Calculated properties

PET-OMAD-S (machine-learned potential) predicts that YScAlN3 (space group P3m1) (+1.6% uniaxial strain along [1-100]) has a V/N of 11.3 Å³ per atom.
PBEsol gives K2TeBr4I2 (space group I4/m) a formation energy from the elements of -1.10 eV per atom.
r²SCAN+rVV10 gives Ge9C (space group R3m) (-0.8% uniaxial strain along [0001]) a V/N of 20.4 Å³ per atom.
optB86b-vdW predicts that TiCu3In2 intermetallic (space group P4/mmm) has a density of states within about 0.2 eV of the Fermi energy of 0.422 states/eV per atom, a spin polarization near the Fermi level of 10.60 % and a largest local spin magnetic moment μ_spin of 0.526 Bohr magnetons.
PBEsol predicts that AlPtCu4 intermetallic (space group F-43m) (remark: without LO-TO splitting) has an ω_max(Γ) of 393 cm-1.
PET-OMAD-S (machine-learned potential) gives Al2In2P3As (space group R3m) (biaxially strained by +1.5% in the (0001) plane) a V/N of 24.0 Å³ per atom.
r²SCAN gives francium silver chloride (Fr2Ag3Cl5) (space group C2/m) a lowest Γ-point phonon frequency excluding acoustic modes (imaginary reported as negative) of -40.64 cm-1.
PBEsol gives Nb2TiCN2 (space group I4/mmm) a formation energy from the elements of -1.22 eV per atom.
r²SCAN gives AlVPd2 intermetallic (space group P4/mmm) a density of states within about 0.2 eV of the Fermi energy of 0.830 states/eV per atom, an average band velocity magnitude at E_F of 3.382 10⁵ m/s, a direction-averaged Drude plasma frequency of 5.231 eV, an ab-plane unscreened plasma frequency of 5.228 eV, a Drude plasma energy ħω_p along the c axis of 5.239 eV and a directionally averaged resistivity–mean free path product of 8.076 10⁻¹⁶ Ω m².
PBEsol predicts that rubidium tin magnesium telluride (Rb2SnMg2Te4) (space group C2/m) (remark: without LO-TO splitting) has an ω_max(Γ) of 288 cm-1.
rMS-RPBEl gives Mg3ZnCd intermetallic (space group Imm2) (at a pressure of 2 GPa) a density of states within about 0.2 eV of the Fermi energy of 0.301 states/eV per atom.
PBEsol gives K2RhO2F (space group P-3m1) a calculated direct band gap of 1.691 eV.
r²SCAN+D3(BJ) predicts that Nb3TaC2Se4 (space group Cm) has a mass density of 7.672 g/cm3, a nearest-neighbor distance averaged over all atoms of 2.383 angstrom, an a-axis length of 18.22 angstrom, a b lattice parameter of 3.319 angstrom, a lattice parameter c of 5.756 angstrom and an interaxial angle β in the conventional cell of 95.97 °.
GW (G0W0@r²SCAN) gives MgCdSSe (space group P3m1) (+2% biaxial strain in the (0001) plane) a calculated direct band gap of 2.579 eV.
PBEsol predicts that molybdenum mononitride (space group P63/mmc) (biaxially strained by +2.4% in the (10-10) plane) has a density of states within about 0.2 eV of the Fermi energy of 0.405 states/eV per atom, an energy difference ΔE with respect to the unstrained lattice of 27.55 meV per atom and a half-trace of the in-plane stress tensor (compression negative) of 17.89 GPa.
SOGGA gives barium iron carbide (BaFe2C2) (space group I4/mmm) a formation energy from the elements of -0.11 eV per atom.
PBEsol predicts that PdSn2 intermetallic (space group Fm-3m) (-1.5% uniaxial strain parallel to [001]) has a density of states within about 0.2 eV of the Fermi energy of 0.382 states/eV per atom, an average band velocity magnitude at E_F of 9.578 10⁵ m/s, an energy difference ΔE with respect to the unstrained lattice of 0.612 meV per atom and a σ_uniaxial (tensile > 0) of -0.805 GPa.
PBEsol gives Ba4CuZn intermetallic (space group P4/mmm) a density of states within about 0.2 eV of the Fermi energy of 1.098 states/eV per atom, a Voigt–Reuss–Hill shear modulus of 10.59 GPa, a modulus of elasticity (Hill average) of 26.19 GPa, a C11 of 38.47 GPa, a C12 of 8.36 GPa and a C13 of 7.71 GPa.
PBEsol predicts that Ba2AuBi (space group Fm-3m) (remark: without LO-TO splitting) has an ω_max(Γ) of 86 cm-1.
PET-OMat-S+D3(BJ) (machine-learned potential) gives LaSi2NbO8 (space group I-4) a Voigt–Reuss–Hill shear modulus of 65.64 GPa, a modulus of elasticity (Hill average) of 177.1 GPa, a C11 of 337.4 GPa, a C12 of 173.4 GPa, a C13 of 134.1 GPa and a C33 of 239.3 GPa.
r²SCAN gives mercury tin bismuth arsenide (Hg2Sn2Bi3As) (space group C2) a V/N of 34.8 Å³ per atom.
BEEF-vdW predicts that Zn3PbS3Te (space group P3m1) has an average electron effective mass of 0.83 mₑ.
When unstrained Nb3Si (Pm-3n) is measured, the band gap is 0 eV (a metal, no gap). HSE06 gives A15 Nb3Si (biaxially strained by +3% in the (001) plane) a calculated band gap E_g of 0.00 eV.
BLYP predicts that cesium calcium cadmium sulfide (Cs2CaCd2S4) (space group C2/m) has a direction-averaged hole mass m_h (harmonic mean) of 0.885 mₑ.
r²SCAN predicts that In2AsN (space group P4/mmm) (at a pressure of 6 GPa) has a V/N of 17.2 Å³ per atom.
HSE12s predicts that lanthanum ruthenium phosphide (LaRu2P2) (space group Fmmm) has a V/N of 17.2 Å³ per atom.
PBEsol predicts that Sr3CaRh6Zn2 intermetallic (space group R3m) has a B_0 of 107 GPa.
Experiment gives GaS (P63/mmc) a smallest direct gap of 2.79 eV (powder, diffuse reflectance). HSE06+D3 gives gallium(II) sulfide (space group Fmm2) a calculated direct band gap of 2.872 eV.
PET-OMAD-S (machine-learned potential) predicts that sodium lithium calcium phosphide (Na2Li2CaP2) (space group R-3m) has a C44 of 28.62 GPa, a Poisson's ratio (Voigt–Reuss–Hill average) of 0.189, a v_L (polycrystal) of 6.106 km/s, a polycrystalline transverse sound velocity of 3.782 km/s and a θ_D from the mean sound velocity of 463.8 K.
MACE-MPA-0 (machine-learned potential) predicts that Pd2CuSn2 intermetallic (space group C2/m) has a max. Γ phonon freq. (computed cell) of 160.9 cm-1.
r²SCAN gives ZnPb3STe3 (space group R3m) (remark: without LO-TO splitting) an ω_max(Γ) of 308 cm-1.
PET-OMAD-S (machine-learned potential) predicts that BSi2Bi (space group I-42d) has a Voigt–Reuss–Hill shear modulus of 47.30 GPa, a modulus of elasticity (Hill average) of 120.2 GPa, a C11 of 138.6 GPa, a C12 of 58.62 GPa, a C13 of 66.95 GPa and a C33 of 122.0 GPa.